Computed values

Crystal, Space group, System, experimental value, Theory, Remark, Highest phonon wavenumber at q = 0 (without LO–TO splitting) [1/cm]
rhombohedral V2AlC (vanadium aluminum carbide), R-3m, -, -, PET-OMAD-S (machine-learned potential), without LO-TO splitting, 721
RbAu2PSe4, I222, -, -, r2SCAN meta-GGA, without LO-TO splitting, 417
rhombohedral LiIrBi2O6 (lithium iridium bismuth oxide), R3, "-3.6% biaxial strain in the (11-20) plane, other dimensions held", -, r2SCAN meta-GGA, without LO-TO splitting, 670
GdScO3, Pnma, -, "highest zone-centre phonon = 669 cm⁻¹ (single crystal, polarized Raman scattering at room temperature)", rigid-ion Morse (force field), without LO-TO splitting, 732
tetragonal AgNi2Ga intermetallic, P4/mmm, -, -, HSEsol, without LO-TO splitting, 263
tetragonal Mg4AuSn intermetallic, I422, -, -, PET-OMat-S (machine-learned potential), without LO-TO splitting, 245
rhombohedral Ga5PAs4, R3m, -, -, DFT (PBEsol), without LO-TO splitting, 358
monoclinic CsK2TlCl4 (cesium potassium thallium chloride), P2/m, -, -, HISS, without LO-TO splitting, 155
tetragonal Sn3Ge2C, I-4m2, -2% uniaxial strain along [001], -, PET-OMAD-S (machine-learned potential), without LO-TO splitting, 446
SrCaAu2Ga2, P-3m1, +1.5% uniaxial strain along [1-100], -, r2SCAN meta-GGA, without LO-TO splitting, 207
K2HfH6, P-62m, +0.5% biaxial strain in the (0001) plane, -, r2SCAN meta-GGA, without LO-TO splitting, 1415
cubic Ba2GaNbO6 (barium gallium niobium oxide), Fm-3m, -, -, MACE-MPA-0+D3(BJ) (machine-learned potential), without LO-TO splitting, 754
ScPtP, P-6m2, -, -, PET-OMAD-S (machine-learned potential), without LO-TO splitting, 359
tetragonal LuCo2Ge2 (lutetium cobalt germanide), I4/mmm, -, -, HSEsol, without LO-TO splitting, 338
Cd2Si2PSbAs2, C2, +2% uniaxial strain along [010], -, r2SCAN meta-GGA, without LO-TO splitting, 446
Zn5S2Se2Te, R3m, +3% biaxial strain in the (10-10) plane, -, MACE-MPA-0 (machine-learned potential), without LO-TO splitting, 284
tetragonal Sr2ZnSe2F2, P-4m2, on the lattice of Sr2ZnTe2F2, -, DFT (PBEsol), without LO-TO splitting, 260
tetragonal MgZr2Au3 intermetallic, P4/mmm, -, -, r2SCAN meta-GGA, without LO-TO splitting, 234
CuAuGa2S4, I-4, -, -, DFT (PBEsol), without LO-TO splitting, 359
SrPt2Hg3, P6/mmm, -, -, DFT (PBEsol), without LO-TO splitting, 174
hexagonal N, P6_3/mmc, +4.5% uniaxial strain along [11-20], unstrained N2 (Pa-3): highest zone-centre phonon = 2328 cm⁻¹ (Raman), PET-OMAD-S+D3(BJ) (machine-learned potential), doubtful: it relaxed to a cell whose proportions differ from the given one's by over 8%; without LO-TO splitting, 2393
tetragonal CdY2Ag intermetallic, P4/mmm, -, -, WC, without LO-TO splitting, 150
AgCuAl, P-6m2, -, -, SevenNet-0 (machine-learned potential), without LO-TO splitting, 279
rhombohedral Mg2GaBiO6 (magnesium gallium bismuth oxide), R3, -4.5% biaxial strain in the (10-10) plane, -, r2SCAN meta-GGA, without LO-TO splitting, 700
tetragonal Cs2Sr2PBi, P4mm, -, -, DFT (PBEsol), without LO-TO splitting, 179
L-Mg2NF, -, -, -, DFT (PBEsol), without LO-TO splitting, 566
tetragonal Fe2B, -, -, -, r2SCAN meta-GGA, without LO-TO splitting, 576
monoclinic InAlSe2Te, Cm, +1.6% biaxial strain in the (001) plane, -, rVV10, without LO-TO splitting, 287
rhombohedral Zn5Pb intermetallic, R32, on the lattice of Ni5Pb, -, r2SCAN meta-GGA, without LO-TO splitting, 284
AlIn3NP3, Cm, -, -, GFN1-xTB (tight binding), without LO-TO splitting, 525
rhombohedral Ta2PtTi3 intermetallic, R-3m, -, -, DFT (PBEsol), without LO-TO splitting, 421
tetragonal SrCu2Te2 (strontium copper telluride), I4/mmm, -1.2% uniaxial strain along [100], -, HSE06 hybrid DFT, without LO-TO splitting, 139